First-principles data

- GaP (P63/mmc), at 2 GPa: HSE06 density of states within about 0.2 eV of the Fermi energy 0.257 states/eV per atom, average vF 7.871 10⁵ m/s
- Y2Zn (I4/mcm, tetragonal): HSE06 density of states within about 0.2 eV of the Fermi energy 1.026 states/eV per atom
- In2Sn (P63/mmc, hexagonal): r²SCAN+SOC density of states within about 0.2 eV of the Fermi energy 0.435 states/eV per atom
- CoPd3 (I4/mmm, tetragonal): HSE06 density of states within about 0.2 eV of the Fermi energy 0.393 states/eV per atom, spin polarization ratio near the Fermi energy -38.79 %, largest single-site spin moment (m_max) 2.690 μB; vs observed: CoPd3 (alloy, Fm-3m): ordered moment 2 μB (for Co, neutron diffuse scattering)